First-principles data

Formula, Symmetry, System, Functional, Remark, Result, experiment
trigonal Te, P3121, -0.8% biaxial strain in the (0001) plane, PBE+D3, without LO-TO splitting, highest zone-center phonon frequency 131 cm-1, "unstrained Te (trigonal, P3121): highest zone-centre phonon = 140 cm⁻¹ (300 K, Raman scattering)"
PbSn2O3, P21/m, -, HSE06@PBE, -, calculated smallest direct gap 2.151 eV, -
YTlBr4, Cmmm, +2.25% uniaxial strain along [001], PET-OMAD-S (machine-learned potential), -, volume 37.8 Å³/atom, -
Mn4SnSiO8, I-4m2, -, r2SCAN, -, net magnetic moment 0.00 μB/atom, -
MnC2O6, P21/c, -1.2% biaxial strain in the (001) plane, PBE+D3(BJ), -, volume 13.8 Å³/atom, unstrained MnC2O6 (C2/c): volume = 14.68 Å³/atom (diffraction)
GaBP2, R3m, -3% biaxial strain in the (0001) plane, PET-OMat-S+D3(BJ) (machine-learned potential), without LO-TO splitting, highest zone-center phonon frequency 727 cm-1, -
Cu2CoSnSe4, I-42m, +1.2% biaxial strain in the (110) plane, PBEsol, -, strain normal to the (110) plane -1.215 %, -
Ga3AlN4, C2/m, on the lattice of Sc3AlN4, GLLB-SC, -, calculated band gap 1.37 eV, "Al0.25Ga0.75N (alloy, amorphous): optical gap = 4.1 eV (film, from transmission cutoff near 300 nm, UV-visible transmission)"
BaSr2Ti3O9, P-3m1, -1% biaxial strain in the (0001) plane, PBE, -, volume 12.4 Å³/atom, -
In2GaAlP4, R3m, -, GW (G₀W₀@PBE), -, calculated band gap 1.64 eV, "Al0.25Ga0.25In0.5P (alloy, F-43m): band gap = 2.25 eV (disordered alloy, at direct-indirect crossover composition)"
AuO4I, I-42m, -, LDA, doubtful: it relaxed to a cell whose proportions differ from the given one's by over 8%, density of states within about 0.2 eV of the Fermi level 0.238 states/eV per atom, -
rhombohedral perovskite GaLaO3, -, +1.2% biaxial strain in the (0001) plane, PBE, -, lattice constant a 5.662 Å; lattice constant c 13.36 Å; density 6.893 g/cm³; mean distance to the nearest neighbour 2.100 Å; shortest distance from La to its first shell of neighbours 2.425 Å; longest distance from La to its first shell of neighbours 2.425 Å, "unstrained GaLaO3 (high-temperature, LaAlO3 type, R-3c): a = 5.579, c = 13.54 Å (high-temperature phase, hexagonal axes); unstrained GaLaO3 (perovskite, Pnma): density = 7.208 g/cm³ (from unit-cell volume)"
MoAl2, I4/mmm, -, PBEsol, -, volume 15.1 Å³/atom, -
CrSb, F-43m, at 10 GPa, r2SCAN, -, net magnetic moment 1.50 μB/atom, -
SnSi9, I-4, -, GLLB-SC, doubtful, mean electron effective mass 0.27 m_e, -
GeSiO4, P-421m, -2.4% biaxial strain in the (100) plane, PET-OMat-S (machine-learned potential), -, "energy relative to the unstrained cell 15.54 meV/atom; mean in-plane stress, positive in tension -12.55 GPa", -